According to DFT-LDA, Ti2Pt6B (space group Fm-3m) has a net magnetization of 0.26 μB per atom.

At the HSE06+D3 level, sulfurous anhydride (space group Aea2) (uniaxially strained by -2% along [010]) shows a lattice parameter a of 6.147 Å, a lattice constant b of 5.835 Å, a lattice parameter c of 6.300 Å, a crystallographic density Dx of 1.883 g/cm3, an average nearest-neighbor distance ⟨dNN⟩ of 1.423 Å and a minimum first-shell distance around S of 1.423 Å. In the lab, SO2 (Aea2) shows a = 6.07, b = 5.94, c = 6.14 Å (143 K, diffraction, on the paper's own axes). In the lab, unstrained SO2 (phase not stated) shows a density of 1.9 g/cm³.

At the DFT (r2SCAN) level, Ni2Cu2Sn3 (space group Amm2) shows an electronic density of states near the Fermi level (within about 0.2 eV) of 0.438 states/eV per atom, a G_VRH of 33.62 GPa, an isotropic Young's modulus in the Voigt–Reuss–Hill (VRH) scheme of 90.14 GPa, a νH of 0.341, a longitudinal sound velocity vl (polycrystalline) of 4.060 km s⁻¹ and a polycrystalline transverse sound velocity of 1.995 km s⁻¹.

According to DFT (PBEsol), Al3Cu5Ir4 (space group P3m1) has a cell volume per atom of 13.1 Å3/atom.

At the MACE-MPA-0 (machine-learned potential) level, Al4Fe5Cr (space group P4/mmm) (uniaxially strained by +0.75% along [001]) shows a cell volume per atom of 11.6 Å3/atom.

At the hybrid DFT (HSE06) level, Bi2Pb2S5 (space group P-3m1) shows a calculated E_gap of 0.00 eV.

According to PET-OMat-S (machine-learned potential), Sn3GaIn4Zr8 (space group I4/mmm) has a C44 of 60.91 GPa, a νH of 0.335, a longitudinal sound velocity vl (polycrystalline) of 4.278 km s⁻¹, a polycrystalline transverse sound velocity of 2.131 km s⁻¹ and a ΘD (elastic) of 254.4 K.

According to DFT (r2SCAN), PtBaTeS6 (space group P-31m) has a cell volume per atom of 26.8 Å3/atom.

According to hybrid DFT (HSE06), HfAgCuRb2Te4 (space group C222) has a calculated E_gap of 2.18 eV.

According to DFT (PBEsol), NiIr2 (space group P-3m1) (+0.75% biaxial strain parallel to (11-20)) has an electronic density of states near the Fermi level (within about 0.2 eV) of 1.337 states/eV per atom, a ⟨vF⟩ of 3.818 10⁵ m/s, an E(ε) − E(0) of 2.953 meV per atom and an average in-plane stress (tensile positive) of 4.831 GPa.

According to hybrid DFT (HSE06), BaHgGe (space group P63/mmc) (on the lattice of BaHgSn) has a calculated E_gap of 0.00 eV.

At the PBEsol+DMFT level, YTi2Ru3 (space group P4/mmm) shows a calculated E_gap of 0.00 eV.

At the MS0 level, C6H4Br2O2Se (space group Pc) (remark: doubtful: it includes the strain energy of another functional's geometry) shows an enthalpy of formation of -0.14 eV per atom.

At the DFT (PBEsol) level, Ta2Ag2C (space group R-3m) shows a bulk modulus of 169 GPa.

According to DFT (r2SCAN), BiCu2 (space group P63/mmc) (at the lattice parameters of Cu2In) has an electronic density of states near the Fermi level (within about 0.2 eV) of 0.319 states/eV per atom.

At the DFT (PBEsol) level, In4LiY5 (space group P4/mmm) (uniaxially strained by +1.6% along [100]) shows a cell volume per atom of 25.2 Å3/atom.

At the hybrid DFT (HSE06) level, Hg2Zn2SSe3 (space group R3m) shows a calculated direct gap Eg,dir of 0.553 eV.

At the DFT (r2SCAN) level, Zn2Mg2S3Te (space group R3m) shows a cell volume per atom of 23.4 Å3/atom.

According to DFT (r2SCAN), CuAu3 (space group I4/mmm) has an electronic density of states near the Fermi level (within about 0.2 eV) of 0.262 states/eV per atom, a ⟨vF⟩ of 11.98 10⁵ m/s, a G_VRH of 17.16 GPa, an isotropic Young's modulus in the Voigt–Reuss–Hill (VRH) scheme of 49.67 GPa, a C11 of 164.5 GPa and a C12 of 160.5 GPa.

According to PBEsol+DMFT, Mg2MnCdSeTe3 (space group Pm) (on the lattice of Mg2CdHgSeTe3) has a long-time d-shell moment in the paramagnet (maximum over sites) of 4.843 μ_B and a maximum equal-time d-shell moment of 4.859 μ_B.

According to PET-OMat-S (machine-learned potential), LaYMn4Si4 (space group Cmmm) has a lowest optical phonon frequency at Γ (imaginary shown as negative) of 110.2 1/cm.

At the r2SCANh level, silicon(IV) fluoride (space group C2/c) (at the lattice parameters of GeF4) shows a calculated direct gap Eg,dir of 10.04 eV.

At the DFT (PBEsol) level, Zn3Be3S4Te2 (space group P3m1) shows an enthalpy of formation of -0.67 eV per atom.

At the SCAN0 level, CrRbSe2 (space group R-3m) (collinear uudd ordering) shows a largest local magnetic moment (spin contribution) of 3.132 μ_B and an E − E(FM start) of 54.07 meV per Cr atom.